Computed values

r²SCAN+rVV10 gives rock-salt CaO (Fm-3m) a volume of 13.7 Å³ per atom. When it is measured, the volume is 13.91 Å³/atom (diffraction). HSEsol predicts that Cu8In4Al4Te15Se (P1) has a volume of 27.7 Å³ per atom.